rhombohedral BaTiO3 (space group R3m), +2% uniaxial strain along [0001] / MACE-MPA-0 (machine-learned potential) / energy relative to the unstrained cell: 3.197 meV/atom / uniaxial stress, positive in tension: 3.657 GPa
ordered Sc0.5Al0.5N (space group Pna21, orthorhombic) / LDA (remark: doubtful: it relaxed to a cell whose proportions differ from the given one's by over 8%) / energy relative to the R-3m structure: 65.70 meV/atom
Zn3SSeTe (space group Imm2, orthorhombic) / r2SCAN / hole mass (harmonic mean over directions): 0.290 m_e
Ag2NiSn intermetallic (space group Pm, monoclinic) / MACE-MPA-0 (machine-learned potential) (remark: without LO-TO splitting) / highest zone-center phonon: 170 cm-1
InTlGeCl3I3 (space group R3m, rhombohedral) / TASK / theoretical band gap: 0.47 eV
strontium tin silicide SrSn2Si2 (space group P-3m1, trigonal) / MACE-MPA-0 (machine-learned potential) (remark: without LO-TO splitting) / highest zone-center phonon: 234 cm-1
CoFe intermetallic (space group P-1, triclinic) / TPSS / magnetic moment: 2.20 μB/atom [observed: CoFe (ordered CsCl type, Pm-3m): saturation moment per atom = 2.5 μB (298 K, atomically ordered, approximate value)]
strontium silver gold phosphide Sr2AgAuP2 (space group P-6m2, hexagonal) / PBE (remark: doubtful) / density of states within about 0.2 eV of the Fermi level: 0.035 states/eV per atom
scandium tantalum oxide ScTaO4 (space group Cmc21, orthorhombic) / r2SCAN / theoretical band gap: 3.90 eV
ilmenite-type SnMnO3 (space group R-3, rhombohedral), +3% biaxial strain in (0001), no Poisson relaxation / PBE / magnetic moment: 0.00 μB/atom
Ti2Si3C5 (space group R3m), +2.4% biaxial strain in the (0001) plane / r2SCAN / lattice constant a: 3.246 Å / lattice constant c: 38.92 Å / density: 3.367 g/cm³ / mean distance to the nearest neighbour: 1.933 Å / shortest distance from C to its first shell of neighbours: 1.856 Å / longest distance from C to its first shell of neighbours: 2.088 Å
beta′-AgMg / PET-OMAD-S (machine-learned potential) / shear modulus (Hill average): 27.13 GPa / Young's modulus (Hill average): 71.72 GPa / elastic constant C11: 80.30 GPa / elastic constant C12: 60.40 GPa / elastic constant C44: 51.66 GPa / Poisson's ratio (Hill average): 0.322 [observed: C11 = 84 GPa (B2, single crystal, 298 K), C12 = 56 GPa (B2, single crystal, 298 K), C44 = 47.55 GPa (single crystal, 300 K, ultrasonic pulse-echo)]
yttrium scandium aluminum oxide Y2ScAlO6 (space group P-6m2, hexagonal) / MACE-MPA-0 (machine-learned potential) / formation energy: -3.52 eV/atom
SiS2 (space group P42/nmc, tetragonal) / B3LYP / theoretical smallest direct gap: 3.427 eV
chromium molybdenum nitride CrMoN2 (space group P-3m1, trigonal), +1.5% uniaxial deformation along [1-100] / PBEsol / theoretical band gap: 0.00 eV
ferroelectric LiNbO3 (space group R3c) / PBEsol / theoretical band gap: 3.50 eV [observed: band gap = 4.0 eV (approximate)]